With HISS, we obtain for Hf2RhZn (P4/mmm) a calculated bandgap of 0.00 eV.
Calculations on zirconium(IV) nitride (C2/m, No. 12) with GGA-PBEsol yield a calculated bandgap of 0.78 eV. In experiments on Zr3N4 (cubic Th3P4 type, I-43d), the band gap is 1.6 eV (direct; spectroscopy combined with theory, soft X-ray spectroscopy).
Calculations on LaSc3S4 (Pm-3m, No. 221) (biaxially strained by +1.5% in the (001) plane) with SCAN+rVV10 yield a calculated bandgap of 0.00 eV.
With evGW0@r2SCAN, we obtain for BaBO3 (P1, No. 1) (at 3 GPa) a calculated bandgap of 5.82 eV.
With r2SCAN0, we obtain for Pb4SSeTe2 (R3m, No. 160) a calculated bandgap of 2.17 eV.
With rVV10, we obtain for Zr4TeSe7 (P3m1, No. 156) (remark: doubtful: the gap is so narrow that the bands may be crossed or inverted) a calculated bandgap of 0.09 eV.
With HSE06+D3, we obtain for C2BrNO (P-1, No. 2) (at 1.5 GPa) a calculated bandgap of 4.14 eV.
Calculations on YTaB4 (P6/mmm, No. 191) with DFT-LDA yield a calculated bandgap of 0.00 eV.
Calculations on Ba2InTaO6 (Fm-3m) with DD-r2SCANH yield a calculated bandgap of 6.86 eV.
Calculations on La6CuAuGa4 (I4/mmm, No. 139) with HISS yield a calculated bandgap of 0.00 eV.
With RS-DDH, we obtain for KMgBi (P4/nmm, No. 129) (at 4 GPa) a calculated bandgap of 1.55 eV. In the lab, KMgBi (P4/nmm) at ambient pressure shows a band gap of 0.02 eV (single crystal, 5.2 K, scanning tunnelling spectroscopy).
Calculations on Y2Cl2I3Br (P1, No. 1) with PBE0-1/3 yield a calculated bandgap of 5.32 eV.
Calculations on La2InCuSi2 (P-6m2, No. 187) (keeping the La2AgCuSi2 lattice) with HSEsol+SOC yield a calculated bandgap of 0.00 eV.
Calculations on ZrTiB4 (P6/mmm, No. 191) ((1,1) superlattice) with N12 yield a calculated bandgap of 0.00 eV.
With LDA (VWN), we obtain for Sn2GeSe3 (P3m1) (-0.8% biaxial strain in the (11-20) plane) a calculated bandgap of 0.00 eV.
With mBEEF, we obtain for TaWPt6 (P-6m2, No. 187) a calculated bandgap of 0.00 eV.